Calculated properties

orthorhombic PrSi [Pnma], (101) surface plane by r2SCAN => surface energy 1.17 J/m2
V5S4 [I4/m] by LDA => bulk modulus 162 GPa
In2Ge2O7 [Fd-3m] by r2SCAN+rVV10 => net moment 0.00 μB/atom
Mg3TiNi2 [Fd-3m], (110) surface, no spin by r2SCAN => surface energy 1.60 J/m2
hexagonal MnAl6Si2 [P-62m], (10-10) surface plane by r2SCAN (remark: on (10−10), next to Al and Si) => barrier to splitting gaseous H2 in r2SCAN 0.646 eV, energy of H2's fragments side by side in r2SCAN 0.19 eV, transition-state energy for splitting H2 in r2SCAN 0.65 eV
CuSe6Br2 [P-1], (100) surface by r2SCAN => adsorption energy of H by r2SCAN 0.32 eV, adsorption energy of S by r2SCAN 0.51 eV, adsorption energy of H less that of S by r2SCAN -0.18 eV
EuYIn [P63/mmc], (0001) surface by r2SCAN => surface energy 0.83 J/m2
rhombohedral V15Si8O52(AsO4) [R3] by r2SCAN => energy of formation -2.52 eV/atom
Sm6NpO12 [R-3] by r2SCAN (remark: 4f levels left out) => calculated band gap 2.23 eV
tetragonal CuGa3As2Te2 [P-4m2] by r2SCAN+rVV10 => elongation of the equilibrium shape 1, flatness of the equilibrium shape 1.36, share of the equilibrium shape on its main form of face 56 %, mean surface energy of the equilibrium shape 0.67 J/m², formation energy of a 5 nm particle -0.231 eV per atom, sphericity of the equilibrium shape 0.93
rhombohedral Hf4CN3 [R-3m] by r2SCAN => surface energy of the lowest termination of the easiest face at the N-rich limit 1.74 J/m², work function of the lowest termination of the easiest face at the N-rich limit 2.33 eV
BeAlB [F-43m], (111) surface by RPA, on RPBE's structures => adsorption energy of CO in the RPA -0.58 eV
PtIn31Te16Se32 [Cm] by r2SCAN+rVV10 => calculated band gap 0.70 eV
orthorhombic Zr6O2N [Pnnm], interstitial lithium by r2SCAN (remark: with one O atom pushed out of its site, with the framework broken) => binding energy of one added Li atom -2.43 eV
ThSiO4 [P21/c], (011) surface by r2SCAN+rVV10 => semilocal electron affinity 2.02 eV, semilocal ionisation energy 7.43 eV
orthorhombic Cr7IrN16 [Amm2] by r2SCAN => calculated band gap 0.00 eV
MgGaF5 [C2/c] by HSE06 => calculated band gap 8.13 eV
hexagonal CaGaSn [P63/mmc], (10-14) surface plane by r2SCAN => surface energy 0.66 J/m2
CdIn2SiAs4 [I-42m], (110) surface by r2SCAN+rVV10 => surface energy 0.74 J/m2
orthorhombic BaInP [Pnma] by r2SCAN+rVV10 => net moment 0.00 μB/atom
stannite Cu2ZnSiTe4 by r2SCAN+rVV10 => density 5.79 g/cm³, energy above competing phases 11 meV/atom, cohesive energy 3.29 eV/atom; vs observed: density = 5.77 g/cm³ (stannite, 300 K, X-ray)
orthorhombic Y2GaP [Cmcm] by r2SCAN => shear modulus 51 GPa, Young's modulus 125 GPa
Sr2PbO4 [Pbam] by HSE06 => calculated least direct gap 2.89 eV, calculated band gap with spin-orbit coupling 2.67 eV; vs observed: band gap = 1.75 eV (orthorhombic Pbam, powder, 300 K, UV-Vis diffuse reflectance), optical gap = 1.75 eV (roughly, at room temperature, by diffuse reflectance, on a powder)
tetragonal Ag2ZnSnS4 [I-42m] by r2SCAN+rVV10 => density 4.86 g/cm³, energy above competing phases 27 meV/atom, cohesive energy 3.44 eV/atom; vs observed: Ag2ZnSnS4 (pirquitasite, I-4): density = 4.822 g/cm³ (X-ray density, natural mineral)